Simulation summary

* BaNi2P2 (space group I4/mmm), (100) surface, 5.9 Å film: vdW-DF-C09 E_surf 1.36 J/m2
* AlOCl (space group Pmmn, no. 59), sheet, 2 layers: r²SCAN+D4 valence band maximum below the vacuum level 8.22 eV
* HfZrSSe3 (space group Pm, no. 6), sheet, 2 layers: LDA (remark: doubtful) CBM depth below vacuum 5.52 eV
* Sn2SSe3 (space group P3m1, no. 156), nitrogen substituting for sulfur, 1 in 4: PBEsol+D3(BJ) (remark: doubtful: it includes the strain energy of another functional's geometry) energy of substitution 2.70 eV
* AuAlTe2 (space group P3m1): GGA-PBEsol lowest Γ-point phonon frequency excluding acoustic modes (imaginary reported as negative) 23.76 cm-1
* GaAl (space group Pm): GGA-PBEsol mean interatomic distance between gallium and its 12 nearest neighbouring atoms 2.875 angstrom
* Tl2FeGeTe4 (space group I-42m), (100) surface, 8.2 Å film: GGA-PBE (remark: doubtful: it includes the strain energy of another functional's geometry) E_surf 0.18 J/m2
* NiSbSe (space group P213, no. 198): GGA-PBEsol a 6.028 angstrom, ρ 7.867 g cm⁻³, nearest-neighbor distance averaged over all atoms 2.476 angstrom, closest atom–atom distance 2.440 angstrom [experiment: a = 6.09 Å]
* PbSnSTe (space group R3m), neutral S vacancy, 28-atom cell, from the pure elements: GGA-PBEsol (remark: doubtful: it includes the strain energy of another functional's geometry) formation enthalpy 2.46 eV
* HfPtSi (space group Pnma), neutral Hf interstitial, 24-atom cell, from the pure elements: LDA (remark: doubtful: it includes the strain energy of another functional's geometry) formation enthalpy 6.60 eV
* GaAlO3(0001) slab (space group R-3, no. 148), 13.3 Å film: GGA-PBE CBM depth below vacuum 2.77 eV
* TaNbC2(11-20) slab (space group P-6m2, no. 187), 4.5 Å film: SevenNet-0 (machine-learned potential) E_surf 2.38 J/m2
* YSc2In2N5(010) slab (space group Imm2, no. 44), 4.6 Å film: GGA-PBE (remark: doubtful: it includes the strain energy of another functional's geometry) E_surf 0.88 J/m2
* bulk Janus 3R-MoSSe, sheet, 4 layers: HSE06 (remark: doubtful: the step to a band edge, which was taken from another method's bands, may not hold here) CBM depth below vacuum 5.95 eV
* TiO2, (001) film, about 9 Å thick: LDA calculated E_g 2.48 eV
* rucklidgeite (PbBi2Te4), sheet, 1 layer: LDA valence band maximum below the vacuum level 5.48 eV
* K3NaTe2 (space group P-4m2, no. 115): SCAN calculated E_g 2.47 eV
* Cu3In2AlO6 (space group C2/m, no. 12), neutral indium monovacancy, 36-atom cell: GGA-PBEsol largest single-site spin moment (m_max) 0.224 μ_B
* WS2, sheet: GGA-PBE CBM depth below vacuum 3.68 eV
* SnSi5Ge6 (space group Pm, no. 6), neutral silicon monovacancy (site 5 of 5), 24-atom cell, from the pure elements: GGA-PBE (remark: doubtful) formation enthalpy 2.02 eV
* Al2InGa3P6 (space group Cm, no. 8): GGA-PBE (remark: doubtful: it includes the strain energy of another functional's geometry) mixing energy relative to InGaP2 and AlGaP2 in the Cm structure 3.878 meV atom⁻¹
* TiSSe, As substituting for S in a sheet, 1 in 12: GGA-PBEsol a 3.414 angstrom, vertical height h between the lowest and highest atoms 3.177 angstrom, ⟨d_NN⟩ (dopant site, 3-fold coordination) 2.493 angstrom, relative variation of the area per atom 0.028 %
* Hf5N5SO (space group Cm, no. 8): LDA (remark: doubtful: it includes the strain energy of another functional's geometry) formation energy -2.17 eV per atom
* ScGa2AlO6 (space group Cm, no. 8), neutral gallium monovacancy (site 2 of 2), 30-atom cell: GGA-PBE net μ_spin per cell 3 μ_B, largest single-site spin moment (m_max) 0.523 μ_B